Calculated properties

As measured, Rb2Pt(CN)4 (Imma) has a volume of 21.08 Å³/atom (diffraction).
Q: What does DFT-r2SCAN give for Rb2Pt(CN)4 (space group Imma)?
A: The average volume per atom is 21 A^3/atom.

Q: What does HSE06+D3 give for KDyTe₂ (space group R-3m, #166)?
A: The average volume per atom is 33 A^3/atom.

Q: What does TASK give for claudetite (As₂O₃) (space group P2₁/c, #14)?
A: The TASK-calculated energy separation between the lowest direct gap and the fundamental gap is 0.16 eV.

Q: What does DFT-r2SCAN give for Sr₈Cr₇O₂₈(SO₄) (space group P1, #1)?
A: The average volume per atom is 14 A^3/atom.

Task: estimate the DFT-HSE06 result for SnGe2O6 (space group C2/c).
Answer: net spin moment 0.0 μ_B/atom

Task: estimate the DFT-HSE06 result for GdAgSe2 (space group R-3m).
Answer: calculated energy band gap 2.5 eV

Task: estimate the DFT-PBEsol result for Zr₃Ti₂Si₃ (space group P6₃/mcm, #193).
Answer: density ρ 5.52 g/cm3, formation energy ΔEcp relative to the most competing phases -6 meV atom⁻¹ and electronic DOS g(EF) 0.45 per eV per atom

Task: estimate the DFT-r2SCAN result for Y₃ThO₆ (space group P2₁/m, #11).
Answer: density ρ 6.93 g/cm3, formation energy ΔEcp relative to the most competing phases 124 meV atom⁻¹, atomisation energy per atom 7.26 eV per atom and electronic DOS g(EF) 0.10 per eV per atom

Q: What does r2SCAN+rVV10 give for CsHoS₂ (space group R-3m, #166)?
A: The density ρ is 5.32 g/cm3 and the formation energy ΔEcp relative to the most competing phases is -102 meV atom⁻¹.

Q: What does the study of doping limits (r2SCAN, against HSE06's band edges) give for Rb₄In₂S₅ (space group P-1, #2)?
A: The EC − EF at the n-type doping limit is 0.45 eV and the p-type doping limit above the VBM is 0.89 eV.

In experiments on CdSe (F-43m), the band gap is 1.7 eV (sphalerite, 300 K, direct).
Task: estimate the DFT-r2SCAN result for zinc-blende CdSe (space group F-43m, #216).
Answer: calculated energy band gap 1.0 eV

Measurements on Mn5O8 (C2/m) find a volume of 10.42 Å³/atom (diffraction).
Task: estimate the r2SCAN+U result for Mn5O8 (space group C2/m).
Answer: average volume per atom 11 A^3/atom

Task: estimate the DFT-r2SCAN result for Cu₇MgSb₈F₄₈ (space group Fm-3m, #225).
Answer: elastic shear modulus 20 GPa and elastic modulus 56 GPa

Q: What does DFT-r2SCAN give for a (100)-oriented surface of GdNi₂Sn₂ (space group P4/nmm, #129)?
A: The E_vac − EF is 4.2 eV.

Q: What does DFT-r2SCAN give for a (100)-oriented surface of Sc₂FeGa₈ (space group P4/mmm, #123)?
A: The surface energy is 1.2 J m-2.

Q: What does DFT-r2SCAN give for a (101)-oriented surface of Cu₂Ga₂TeSe₃ (space group C2, #5)?
A: The surface energy is 0.4 J m-2.

Task: estimate the r2SCAN+rVV10 result for CdGa₄As₄Se (space group R3m, #160).
Answer: ΔHf -0.5 eV per atom

Q: What does DFT-r2SCAN give for Mg₃Pt₄Ga (space group I4/mmm, #139)?
A: The net spin moment is 0.0 μ_B/atom.

Q: What does r2SCAN+U+rVV10 give for Ca2Ni3O8 (space group C2/m)?
A: The closest approach in energy of the next band to the lowest conduction band in the vicinity of the CBM is 0.19 eV, the smallest principal value of the conduction-band effective mass tensor is 1.00 m₀, the m*e along the heaviest axis is 14.39 m₀, the energy separation between the CBM and the opposite-spin conduction band edge is 0.00 eV, the splitting between the lowest and next conduction bands at the conduction band minimum is 0.39 eV and the minimum energy spacing between the highest and second-highest valence bands near the band edge is 0.17 eV.

Q: What does DFT-r2SCAN give for the He interstitial (Heᵢ) in Hf₂AuN (space group P6₃/mmc, #194)?
A: The binding energy (BE) of one additional He atom is -2.78 eV, the ΔV_rel(He_i) is 5.4 Å^3 and the difference in total cell magnetic moment (with minus without one interstitial He atom) is 0.00 μ_B.

Q: What does RPBE give for a (110)-oriented surface of Ti₂CoNi (space group P4/mmm, #123) (remark: on (110))?
A: The dissociative adsorption barrier of gas-phase CO₂ (RPBE) is 0.00 eV.

Q: What does DFT-r2SCAN give for a (150)-oriented surface of Fe₅Co (space group Cmmm, #65)?
A: The surface energy is 2.6 J m-2.

Task: estimate the DFT-r2SCAN result for the (210) surface of Ga2AsS (space group P4/mmm).
Answer: surface energy 0.4 J m-2

Q: What does r2SCAN+D4 give for the (01-18) surface of Sb2TeSe2 (space group R3m)?
A: The surface energy is 0.3 J m-2.

Task: estimate the DFT-r2SCAN result for BaCu2Ga3 (space group Cmcm).
Answer: bulk modulus B0 75 GPa

Q: What does r2SCAN+rVV10 give for a neutral Ag monovacancy (V(Ag)) in AgCuZnSiTe₄ (space group I-4, #82) (Ag-rich)?
A: The defect formation energy is 0.0 eV.

Q: What does DFT-r2SCAN give for Ba₃SrNb₂O₉ (space group P6₃/mmc, #194)?
A: The calculated energy band gap is 3.9 eV.

Task: estimate the r2SCAN+rVV10 result for a (101)-oriented surface of Ag₂BeSnS₄ (space group I-4, #82) (remark: may be polar).
Answer: surface energy 0.6 J m-2

Q: What does DFT-HSE06 give for Mg₄ZrN₄ (space group P-1, #2)?
A: The calculated energy band gap is 2.4 eV.

Task: estimate the r2SCAN+rVV10 result for CsTl₄Bi₂ (space group Pnnm, #58).
Answer: average volume per atom 36 A^3/atom

Q: What does DFT-PBEsol give for Pd₆B (space group C2/c, #15)?
A: The net spin moment is 0.0 μ_B/atom.

Task: estimate the vdW-DF3-opt2 result for TiTe3 (space group P21/m).
Answer: calculated energy band gap 0.0 eV